DFT results

Boltzmann equation in r2SCAN predicts that Mg$_3$SeS$_2$ [Cc] has a κ$_{ph}$ anisotropy ratio (max/min, 300 K, r2SCAN-BTE) of 1.22, a 300 K lattice thermal conductivity (LTC) in the lowest-κ direction from r2SCAN Boltzmann transport calculations of 12.11 W m⁻¹ K⁻¹, an average phonon linewidth-to-frequency ratio at 300 K from the Boltzmann transport equation with r2SCAN of 0.68 % and a κ$_l$,avg at T = 300 K (r²SCAN) of 13.4 W m⁻¹ K⁻¹. Boltzmann equation in r2SCAN gives ScCrB$_2$O$_6$ [R$\bar{3}$] (remark: without scattering by spins) a κ$_{ph}$ anisotropy ratio (max/min, 300 K, r2SCAN-BTE) of 1.26, a 300 K lattice thermal conductivity (LTC) in the lowest-κ direction from r2SCAN Boltzmann transport calculations of 20.80 W m⁻¹ K⁻¹ and a κ$_l$,avg at T = 300 K (r²SCAN) of 24.4 W m⁻¹ K⁻¹. Boltzmann equation in r2SCAN+rVV10 predicts that SnHgCu$_2$Te$_2$Se$_2$ [C2] (remark: without scattering by electrons) has a κ$_{ph}$ anisotropy ratio (max/min, 300 K, r2SCAN-BTE) of 1.44, a 300 K lattice thermal conductivity (LTC) in the lowest-κ direction from r2SCAN Boltzmann transport calculations of 1.44 W m⁻¹ K⁻¹ and an average κ$_{lat}$ (r2SCAN+vdW, 300 K) of 1.83 W m⁻¹ K⁻¹. Boltzmann equation in r2SCAN gives Ba$_2$GeSe [Cmcm] (remark: without scattering by electrons; metallic, and in good metals electrons carry most of the heat; the lattice part leaves out scattering by electrons, so may be too high) a κ$_{ph}$ anisotropy ratio (max/min, 300 K, r2SCAN-BTE) of 3.07, a 300 K lattice thermal conductivity (LTC) in the lowest-κ direction from r2SCAN Boltzmann transport calculations of 1.29 W m⁻¹ K⁻¹ and an isotropic average of the lattice thermal conductivity tensor at 300 K (Boltzmann transport, r2SCAN meta-GGA) of 3.04 W m⁻¹ K⁻¹. Boltzmann equation in r2SCAN predicts that In8BiAs7 [F-43m] (remark: without scattering by electrons; metallic, and in good metals electrons carry most of the heat; the lattice part leaves out scattering by electrons, so may be too high) has a κ$_{ph}$ anisotropy ratio (max/min, 300 K, r2SCAN-BTE) of 1.00, a 300 K lattice thermal conductivity (LTC) in the lowest-κ direction from r2SCAN Boltzmann transport calculations of 8.74 W m⁻¹ K⁻¹ and an isotropic average of the lattice thermal conductivity tensor at 300 K (Boltzmann transport, r2SCAN meta-GGA) of 8.74 W m⁻¹ K⁻¹. Boltzmann equation in r2SCAN gives AuZr$_3$S [Cmcm] (remark: without scattering by electrons; metallic, and in good metals electrons carry most of the heat; the lattice part leaves out scattering by electrons, so may be too high) a κ$_{ph}$ anisotropy ratio (max/min, 300 K, r2SCAN-BTE) of 1.85, a 300 K lattice thermal conductivity (LTC) in the lowest-κ direction from r2SCAN Boltzmann transport calculations of 1.92 W m⁻¹ K⁻¹ and a κ$_l$,avg at T = 300 K (r²SCAN) of 2.8 W m⁻¹ K⁻¹. Boltzmann equation in r2SCAN gives iron(II) tantalate [P4$_2$/mnm] (remark: without scattering by spins) a κ$_{ph}$ anisotropy ratio (max/min, 300 K, r2SCAN-BTE) of 1.14, a 300 K lattice thermal conductivity (LTC) in the lowest-κ direction from r2SCAN Boltzmann transport calculations of 5.25 W m⁻¹ K⁻¹ and a κ$_l$,avg at T = 300 K (r²SCAN) of 5.73 W m⁻¹ K⁻¹. Boltzmann equation in r2SCAN gives Ti$_3$MnSe$_6$ [R$\bar{3}$] (remark: without scattering by electrons or spins) a κ$_{ph}$ anisotropy ratio (max/min, 300 K, r2SCAN-BTE) of 2.04, a 300 K lattice thermal conductivity (LTC) in the lowest-κ direction from r2SCAN Boltzmann transport calculations of 1.54 W m⁻¹ K⁻¹, an isotropic average of the lattice thermal conductivity tensor at 300 K (Boltzmann transport, r2SCAN meta-GGA) of 2.60 W m⁻¹ K⁻¹ and a r²SCAN κ$_l$,avg at T = 300 K and grain size d = 20 nm of 1.36 W m⁻¹ K⁻¹. Boltzmann equation in r2SCAN gives Tb$_2$CTe [P6$_3$/mmc] (remark: without scattering by electrons; metallic, and in good metals electrons carry most of the heat; the lattice part leaves out scattering by electrons, so may be too high) a κ$_{ph}$ anisotropy ratio (max/min, 300 K, r2SCAN-BTE) of 1.05, a 300 K lattice thermal conductivity (LTC) in the lowest-κ direction from r2SCAN Boltzmann transport calculations of 5.42 W m⁻¹ K⁻¹, an isotropic average of the lattice thermal conductivity tensor at 300 K (Boltzmann transport, r2SCAN meta-GGA) of 5.60 W m⁻¹ K⁻¹ and a r²SCAN κ$_l$,avg at T = 300 K and grain size d = 20 nm of 2.96 W m⁻¹ K⁻¹. Boltzmann equation in r2SCAN predicts that BiAc [Fm$\bar{3}$m] (temperature: 300) has a κ$_{ph}$ anisotropy ratio (max/min, 300 K, r2SCAN-BTE) of 1.00, an average phonon linewidth-to-frequency ratio at 300 K from the Boltzmann transport equation with r2SCAN of 0.50 % and a fraction of the phonon thermal conductivity carried by interband tunneling at 300 K (r2SCAN BTE) of 0.00 %. Boltzmann equation in r2SCAN+rVV10 predicts that chalcopyrite copper gallium telluride has a κ$_{ph}$ anisotropy ratio (max/min, 300 K, r2SCAN-BTE) of 1.00, a 300 K lattice thermal conductivity (LTC) in the lowest-κ direction from r2SCAN Boltzmann transport calculations of 13.12 W m⁻¹ K⁻¹, a mean phonon Γ/ω (r2SCAN+vdW, 300 K) of 1.0 % and an isotropic average of the lattice thermal conductivity tensor at 300 K (Boltzmann transport, r2SCAN meta-GGA) of 13.12 W m⁻¹ K⁻¹. In the lab, it shows a thermal conductivity of 6.4 W/(m K) (chalcopyrite). Boltzmann equation in r2SCAN gives GaGd$_3$O [Pm$\bar{3}$m] (remark: without scattering by electrons or spins; metallic, and in good metals electrons carry most of the heat; the lattice part leaves out scattering by electrons, so may be too high) a κ$_{ph}$ anisotropy ratio (max/min, 300 K, r2SCAN-BTE) of 1.00, a 300 K lattice thermal conductivity (LTC) in the lowest-κ direction from r2SCAN Boltzmann transport calculations of 4.01 W m⁻¹ K⁻¹ and a κ$_l$,avg at T = 300 K (r²SCAN) of 4.01 W m⁻¹ K⁻¹. Boltzmann equation in r2SCAN gives CdCu$_2$PbSeS$_3$ [Cm] (remark: without scattering by electrons; metallic, and in good metals electrons carry most of the heat; the lattice part leaves out scattering by electrons, so may be too high) a κ$_{ph}$ anisotropy ratio (max/min, 300 K, r2SCAN-BTE) of 1.51, a 300 K lattice thermal conductivity (LTC) in the lowest-κ direction from r2SCAN Boltzmann transport calculations of 3.52 W m⁻¹ K⁻¹ and a κ$_l$,avg at T = 300 K (r²SCAN) of 4.5 W m⁻¹ K⁻¹. Boltzmann equation in r2SCAN gives calcium manganite [Pnma] (remark: without scattering by spins) a κ$_{ph}$ anisotropy ratio (max/min, 300 K, r2SCAN-BTE) of 1.06, a 300 K lattice thermal conductivity (LTC) in the lowest-κ direction from r2SCAN Boltzmann transport calculations of 8.25 W m⁻¹ K⁻¹ and a κ$_l$,avg at T = 300 K (r²SCAN) of 8.53 W m⁻¹ K⁻¹. Experimentally, it has a thermal conductivity of 3.5 W/(m K) (polycrystal, 295 K). Boltzmann equation in r2SCAN gives ScHo$_3$O$_6$ [R$\bar{3}$] a κ$_{ph}$ anisotropy ratio (max/min, 300 K, r2SCAN-BTE) of 1.14, a 300 K lattice thermal conductivity (LTC) in the lowest-κ direction from r2SCAN Boltzmann transport calculations of 11.35 W m⁻¹ K⁻¹, a mean relative phonon linewidth at 300 K (r2SCAN) of 1.5 % and an isotropic average of the lattice thermal conductivity tensor at 300 K (Boltzmann transport, r2SCAN meta-GGA) of 12.41 W m⁻¹ K⁻¹. Boltzmann equation in r2SCAN gives Mg2ZnS3 [Cc] a κ$_{ph}$ anisotropy ratio (max/min, 300 K, r2SCAN-BTE) of 1.20, a 300 K lattice thermal conductivity (LTC) in the lowest-κ direction from r2SCAN Boltzmann transport calculations of 11.65 W m⁻¹ K⁻¹, an average phonon linewidth-to-frequency ratio at 300 K from the Boltzmann transport equation with r2SCAN of 0.87 %, an isotropic average of the lattice thermal conductivity tensor at 300 K (Boltzmann transport, r2SCAN meta-GGA) of 12.81 W m⁻¹ K⁻¹ and a r²SCAN κ$_l$,avg at T = 300 K and grain size d = 20 nm of 3.35 W m⁻¹ K⁻¹.